formula & space group & system & theory & remark & result & expt. \\
\hline
dimercury diiodide (HgI) & I4/mmm, no. 139 & at 2 GPa & BEEF-vdW & - & calculated minimum vertical band gap 1.506 eV & - \\
HfZr$_{2}$S$_{6}$ & C2/m, no. 12 & - & HSE12s & - & calculated minimum vertical band gap 1.776 eV & - \\
BeMg$_{2}$SeTe$_{2}$ & Imm2, no. 44 & - & hybrid DFT (HSE06) & - & calculated minimum vertical band gap 2.529 eV; median optical transition energy 6.268 eV & - \\
ordered CaSe$_{0.8}$Te$_{0.2}$ & I4/m, no. 87 & - & QSGW & - & calculated minimum vertical band gap 4.441 eV & - \\
Sb$_{6}$S$_{2}$Se$_{2}$Te$_{5}$ & C2/m, no. 12 & - & rev-vdW-DF2 & doubtful: the gap is so narrow that the bands may be crossed or inverted & calculated minimum vertical band gap 0.250 eV & - \\
Cu$_{2}$SiSe$_{3}$ & Cc, no. 9 & +0.75% equibiaxial strain in (010) & B3LYP & - & calculated minimum vertical band gap 1.670 eV & - \\
Sn$_{4}$ZnSeTe$_{4}$ & R3m, no. 160 & at the lattice parameters of Pb$_{4}$ZnSeTe$_{4}$ & HSEsol & doubtful: a control may not isolate what it is meant to, or may not be quite as described & calculated minimum vertical band gap 0.753 eV & - \\
wurtzite indium monophosphide & - & [0001], [1$\bar{1}$00] shear strain component = +0.75% & RS-DDH & - & calculated minimum vertical band gap 1.212 eV & InP (P63mc): band gap 1.42 eV (nanostructure, 300 K, photoluminescence) \\
GaAl7P2As6 & Pm & - & evGW0@PBEsol & - & calculated minimum vertical band gap 2.039 eV & - \\
zirconium(IV) oxide (ZrO$_{2}$) & Pca2$_{1}$, no. 29 & - & GW (G₀W₀@PBE) & - & calculated minimum vertical band gap 5.499 eV & ZrO2 (monoclinic, P21/c): smallest direct gap 5.3 eV (electron energy loss spectroscopy) \\
diantimony trisulfide (Sb$_{2}$S$_{3}$) & R$\bar{3}$c, no. 167 & at 1 GPa & hybrid DFT (HSE06) & - & calculated minimum vertical band gap 1.679 eV; median optical transition energy 4.567 eV & Sb2S3 (Pnma) at ambient pressure: smallest direct gap 1.72 eV (single crystal, direct, optical absorption) \\
common salt (NaCl) & - & - & GW (G₀W₀@PBE) & - & calculated minimum vertical band gap 8.160 eV & band gap 9.0 eV (approximate value) \\
C$_{6}$H$_{9}$N$_{3}$S$_{2}$ & P2$_{1}$, no. 4 & +2.4% equibiaxial strain in (001) & HSE12 & - & calculated minimum vertical band gap 3.308 eV; direction-averaged hole mass m$_{h}$ (harmonic mean) 3.152 m_0 & - \\
AuInSe$_{2}$ & R$\bar{3}$m, no. 166 & - & MS2 & - & calculated minimum vertical band gap 0.477 eV & - \\
ordered Cd$_{0.6}$Zn$_{0.4}$S$_{0.4}$Te$_{0.6}$ & Imm2, no. 44 & - & r2SCAN+SOC & - & calculated minimum vertical band gap 0.910 eV & - \\
BaSc2Al2O7 & P63/m & at 4.5 GPa & r2SCAN+rVV10 & - & calculated minimum vertical band gap 5.311 eV & - \\
NaAl2S3I & Cm & - & DD-RSH-CAM & - & calculated minimum vertical band gap 4.559 eV & - \\
K$_{2}$TeBrCl$_{5}$ & I4mm, no. 107 & +2.4% [100] uniaxial strain & evGW0@r2SCAN & - & calculated minimum vertical band gap 4.493 eV & - \\
Cd$_{2}$PbS$_{3}$ & I4/mmm, no. 139 & - & hybrid DFT (HSE06) & - & calculated minimum vertical band gap 1.482 eV & - \\
Be$_{2}$HgZn$_{2}$Se$_{5}$ & R3m, no. 160 & -0.75% [11$\bar{2}$0] uniaxial strain & hybrid DFT (HSE06) & - & calculated minimum vertical band gap 1.507 eV & - \\
BaYAgSe$_{3}$ & Cmcm, no. 63 & -1% equibiaxial strain in (001) & hybrid DFT (HSE06) & - & calculated minimum vertical band gap 2.423 eV & - \\
ordered WS$_{0.5}$SeTe$_{0.5}$ & P3m1, no. 156 & -0.8% equibiaxial strain in (0001) & DFT (LDA) & - & calculated minimum vertical band gap 1.028 eV & - \\
RbTaCl6 & R-3m & - & hybrid DFT (HSE06) & - & calculated minimum vertical band gap 4.089 eV; direction-averaged hole mass m$_{h}$ (harmonic mean) 2.133 m_0 & - \\
ordered PbTe$_{0.5}$S$_{0.25}$Se$_{0.25}$ & Cm, no. 8 & - & sX-LDA & - & calculated minimum vertical band gap 1.093 eV & - \\